With PBEsol, we obtain for WC-type ZrSe (P-6m2) a volume per atom of 19.4 Å3/atom.
As measured, Li2GeO3 (Cmc21) has a volume of 10.66 Å³/atom (diffraction). With r2SCAN, we obtain for lithium metagermanate (Cmc2_1) a volume per atom of 10.6 Å3/atom.